{"formula": "Cd₄Hg₂S₃TeSe₂", "sg": "No. 8", "case": "-1.2% (001) biaxial strain", "xc": "r²SCAN", "remark": "without LO-TO splitting", "highest Γ-point phonon frequency [cm-1]": 284}
{"formula": "ordered Rb₀.₅Li₀.₅GaS₂", "sg": "No. 82", "xc": "GGA-PBEsol", "elastic constant C33 [GPa]": 30.88, "elastic constant C44 [GPa]": 14.34, "VRH Poisson's ratio": 0.319, "longitudinal acoustic velocity (polycrystalline average) [km/s]": 3.954, "isotropic aggregate VS [km/s]": 2.040, "Debye temperature from elastic constants [K]": 238.3}
{"formula": "ZnCdP4", "sg": "Pc", "case": "+4.5% shear strain between [010] and [001]", "xc": "r2SCAN+D4", "direction-averaged optical dielectric constant": 8.998, "direction-averaged n(0)": 3.000}
{"formula": "Zr₂VRe", "sg": "No. 166", "xc": "HSEsol", "magnetization M [μB/atom]": 0.00}
{"formula": "CsInO2", "sg": "R-3m", "xc": "MACE-MPA-0 (machine-learned potential)", "elastic constant C44 [GPa]": 29.23, "VRH Poisson's ratio": 0.290, "longitudinal acoustic velocity (polycrystalline average) [km/s]": 4.467, "isotropic aggregate VS [km/s]": 2.428, "Debye temperature from elastic constants [K]": 309.3}
{"formula": "wurtzite cadmium sulphide", "sg": "No. 186", "case": "-2% uniaxial strain parallel to [0001]", "xc": "r²SCAN", "volume [Å³/atom]": 25.2, "measured": "unstrained CdS (P63mc): volume = 25.12 Å³/atom (diffraction)"}
{"formula": "ordered In₀.₇₅Ga₀.₂₅N", "sg": "No. 215", "xc": "r²SCAN", "shear modulus (VRH average) [GPa]": 65.92, "Young's modulus E in the Hill approximation [GPa]": 172.7, "ω_max(Γ) of the simulation cell [cm-1]": 611.1, "mixing enthalpy with respect to F4̄3m GaN and F4̄3m InN [meV per atom]": 32.89, "VRH Poisson's ratio": 0.310, "Vickers hardness HV from an empirical formula [GPa]": 9.953}
{"formula": "Mg₆NPBi₂", "sg": "No. 225", "xc": "GAM", "volume [Å³/atom]": 20.7}